Computed values

Task: estimate the r2SCAN meta-GGA result for rhombohedral CdSnO3 (R32) ((0001)-plane biaxial strain: +3%).
Answer: volume 13.3 Å³ per atom

Q: What does MACE-MPA-0+D3(BJ) (machine-learned potential) give for hexagonal Lu2GaBiO6 (P-6m2)?
A: The enthalpy of formation is -2.70 eV/atom.

Task: estimate the SevenNet-0 (machine-learned potential) result for cubic PbSiO4 (F-43m).
Answer: isotropic aggregate V_P 4.695 km s⁻¹, transverse sound velocity v_t of the polycrystalline aggregate 1.883 km s⁻¹ and θ_D from elastic constants 217.0 K

Q: What does GGA-PBE give for C49 TiSi2 (Cmcm) (+1.5% biaxial strain in the (010) plane)?
A: The volume is 14.6 Å³ per atom.
As measured, unstrained TiSi2 (Fddd) has a volume of 14.14 Å³/atom (diffraction).

Q: What does GGA-PBEsol give for rhombohedral MgGeN2 (R3m) ((0001)-plane biaxial strain: +0.8%)?
A: The cell parameter a is 3.225 angstrom, the cell parameter along the c axis is 16.15 angstrom, the crystal density is 4.279 g/cc, the average nearest-neighbour interatomic distance is 1.882 angstrom, the shortest Mg–neighbor distance in the first coordination shell is 2.000 angstrom and the longest Mg bond length in the first coordination shell is 2.143 angstrom.
In experiments on unstrained MgGeN2 (Pna21), the density is 4.41 g/cm³ (X-ray density, X-ray powder diffraction).

Task: estimate the GGA-PBEsol result for PtNiSi (F-43m).
Answer: lowest q = 0 optical phonon frequency ν_opt (minus sign if imaginary) 209.9 cm-1

Q: What does SevenNet-0 (machine-learned potential) give for rhombohedral GaAlO3 (R-3)?
A: The volume is 9.4 Å³ per atom.

Task: estimate the GGA-PBEsol result for stishovite (SiO2) (P42/mnm) (at 5 GPa).
Answer: lowest q = 0 optical phonon frequency ν_opt (minus sign if imaginary) 210.3 cm-1

Q: What does GGA-PBE give for tetragonal SnGeSi6 (P-42m) ([110] axis strained uniaxially by +1.5%)?
A: The strain-induced change in total energy is 2.031 meV per atom and the uniaxial normal stress (compression negative) is 1.942 GPa.

Task: estimate the PBE+D3(BJ) result for monoclinic BiSbSeTe2 (P21/m) ([100] axis strained uniaxially by -2.4%).
Answer: longest Te bond length in the first coordination shell 3.064 angstrom and average lateral strain 0.802 %

Task: estimate the PET-OMat-S (machine-learned potential) result for Cu3TaSe3S (R3m).
Answer: enthalpy of formation -0.55 eV/atom

Task: estimate the GGA-PBE result for KTaO3 (Pm-3m) (-0.8% biaxial strain in the (001) plane).
Answer: volume 12.7 Å³ per atom
Experimentally, unstrained KTaO3 (Pm-3m) has a volume of 12.69 Å³/atom (298 K, diffraction).

Q: What does r2SCAN meta-GGA give for trigonal InGaSb2 (P3m1)?
A: The enthalpy of formation is -0.20 eV/atom.

Q: What does GGA-PBEsol give for MnS (P63/mmc) (at 10 GPa) (remark: doubtful)?
A: The density of states within about 0.2 eV of the Fermi energy is 0.408 states/eV per atom.

Q: What does GGA-PBEsol give for rhombohedral ScBiAl2O6 (R3)?
A: The enthalpy of formation is -2.71 eV/atom.

Q: What does r2SCAN meta-GGA give for cubic AlSb?
A: The mean high-frequency relative permittivity is 10.21.
In experiments on it, the electronic permittivity is 10.2 (cubic).

Task: estimate the GGA-PBE result for a two-dimensional structure of InSbSeTe2.
Answer: computed minimum direct band gap 0.679 eV

Task: estimate the PET-OMat-S (machine-learned potential) result for orthorhombic Co3Pd3Ni2 (Pmm2).
Answer: volume 12.7 Å³ per atom

Task: estimate the MACE-MPA-0 (machine-learned potential) result for orthorhombic AuAgIn8 (C222).
Answer: bulk modulus B 40 GPa

Task: estimate the GGA-PBEsol result for LuLaRu6Si4 (P6/mmm) (at 4.5 GPa).
Answer: volume 15.6 Å³ per atom

Q: What does GGA-PBE give for a two-dimensional structure of VPS4?
A: The WF is 5.01 eV.

Task: estimate the GGA-PBEsol result for trigonal Ta2VCN2 (P3m1) (remark: doubtful).
Answer: ρλ along the c-axis 112.7 10⁻¹⁶ Ω m²

Task: estimate the PET-MAD-S 1.6 (machine-learned potential) result for Cs3RbLi2In2F12 (R3m).
Answer: volume 16.6 Å³ per atom

Task: estimate the WC result for orthorhombic NbZr3O8 (Pmm2) (remark: doubtful).
Answer: density of states within about 0.4 eV of the Fermi energy 0.297 states/eV per atom